Calculations on Mn₃Co₄Ge in I4/mmm, No. 139 (transition: Curie) with r2SCAN linear response, Monte Carlo yield a Curie point from linear-response theory of 888 K.

With r2SCAN linear response, Monte Carlo, we obtain for Zr₂Fe₃Si in P6₃/mmc, No. 194 (transition: Curie) a Curie point from linear-response theory of 710 K.

With r2SCAN linear response, Monte Carlo, we obtain for L10 FePt in P4/mmm (transition: Curie) a Curie point from linear-response theory of 893 K. Experiment gives it a Curie temperature of 750 K.

Calculations on Co₃Pd in P6₃/mmc, No. 194 (transition: Curie) with r2SCAN linear response, Monte Carlo yield a Curie point from linear-response theory of 1919 K.